Within DFT-PBEsol, ZrTa2SnC2 (R3m) is found to have a volumetric mass density of 11.03 g/cm^3, a decomposition energy (negative if stable) of 41 meV atom⁻¹ and a Fermi-level density of states of 0.40 per eV per atom.
Within DFT-r2SCAN, LiRhPd3Zn3 (R-3m) is found to have an atomic volume of 13.5 Å³/atom.
Within r2SCAN+rVV10, Pm2Cd3F12 (P-3) is found to have a formation energy per atom of -3.46 eV/atom.
Within DFT-r2SCAN, FeNi2Zn (I4/mmm) is found to have a bulk modulus of 182 GPa.
Within r2SCAN+rVV10, the (10-13) surface of Sc6HfZr2N6 (P-31m) is found to have a γ_surf of 2.43 J m⁻².
Cd27Be6Ga2S35 (P1) was studied in r2SCANh, where its formation energy per atom equals -0.86 eV/atom.
phosphorus(III) oxide (Cmcm) was studied in DFT-r2SCAN, where its magnetization M equals 0.00 μB/atom.
Heusler ScPd2Al (Fm-3m) was studied in DFT-r2SCAN, where its volumetric mass density equals 7.41 g/cm^3, its decomposition energy (negative if stable) equals -34 meV atom⁻¹, its cohesive energy (E_coh) equals 4.92 eV/atom and its Fermi-level density of states equals 0.46 per eV per atom.
Within DFT-HSE06, SnGe9 (P21) is found to have a calculated electronic band gap of 0.55 eV. In experiments on Ge0.9Sn0.1 (alloy, Fd-3m), the smallest direct gap is 0.53 eV (film, 59 nm, 82 K, photovoltage spectroscopy).
Hf2ZrTa2FeOs6Ir3Al5 (P1) was studied in DFT-r2SCAN, where its magnetization M equals 0.00 μB/atom.
Within DFT-r2SCAN, Gd6MoO12 (R-3) is found to have a weighted surface energy γ̄ (Wulff shape) of 0.86 J m⁻², a Wulff area fraction of the main facet family of 70 %, a flatness of the Wulff construction of 1.06, an equilibrium crystal shape (ECS) elongation of 1, a sphericity of the Wulff shape of 0.85 and a formation energy of a 5-nanometer particle of -3.343 eV/atom.
stannous telluride (P63mc) was studied in r2SCAN+rVV10, where its volumetric mass density equals 5.09 g/cm^3, its decomposition energy (negative if stable) equals 196 meV atom⁻¹ and its cohesive energy (E_coh) equals 3.04 eV/atom. Experiment gives SnTe (Fm-3m) a cohesive energy of 568 kJ/mol (heats of formation). Experiment gives SnTe (cubic, Fm-3m) a density of 6.45 g/cm³.
V3Te (Pm-3n) was studied in DFT-r2SCAN, where its formation energy per atom equals -0.19 eV/atom.
Lu2O2Te (Amm2) was studied in DFT-PBEsol, where its shallow-donor binding energy in the hydrogenic effective-mass approximation equals 121.1 meV, its effective donor Bohr radius a_D equals 3.8 Å and its total (electronic + ionic) dielectric constant ε_0 for screening of a point charge equals 15.8.
Within DFT-r2SCAN, YAgSe2 (P-421m) is found to have a formation energy per atom of -1.44 eV/atom.
Within r2SCAN with the RPA's correction, iron monoaluminide (P4/mmm) is found to have a RPA-corrected average energy of a set of vacancies of 1.26 eV.